Compound, Space group, System, Method, Remark, Result, observed
Co1 In2 Sc3, P4/mmm, (110) plane strained biaxially by +2.4%, BEEF-vdW, -, net magnetization 0.06 Bohr magnetons per atom, -
Ge1 In2 S1, R-3m, -, MS0, -, formation energy from the elements -0.10 eV per atom, -
Cd1 Hg2 S1 Te3 Zn1, Amm2, -, OFR2, -, formation energy from the elements -0.35 eV per atom, -
MoWSeS3, Cm, -, HSE06+D3(BJ), -, ΔE_mix vs. P-6m2 MoWSe4 and P-6m2 MoWS4 2.019 meV/atom, -
C3 S1 Se2 Y6, C2/m, at 4.5 GPa, MACE-MPA-0 (machine-learned potential), -, mean atomic volume 19.1 Å³/atom, -
Mo1 Nb3 Ru2, P4/mmm, -, HSE06, doubtful, electronic DOS in a window of about ±0.2 eV centered on the Fermi energy 0.423 states/eV per atom, -
Ag2 Eu1 Si2, I4/mmm, -, r2SCAN, -, mean atomic volume 19.4 Å³/atom, volume 19.37 Å³/atom (diffraction)
H6 Li1 Na2 Rh1, P-3m1, (0001) plane strained biaxially by +0.8%, RS-DDH, -, computed E_gap 5.43 eV, -
InGaSb2, P-4m2, -, SOGGA, without LO-TO splitting, highest Γ-point phonon frequency 209 cm-1, -
Al3 In2 P4 Sb1, Cm, -, PBEsol, -, mean atomic volume 23.8 Å³/atom, -
Ba1 K2 O7 Ta2, I4/mmm, -, PBEsol, without LO-TO splitting, highest Γ-point phonon frequency 801 cm-1, -
C38-type manganese aluminum germanide, -, (110) plane strained biaxially by -2%, r²SCAN+rVV10, -, mean atomic volume 14.2 Å³/atom, unstrained MnAlGe (P4/nmm): volume 15.15 Å³/atom (diffraction)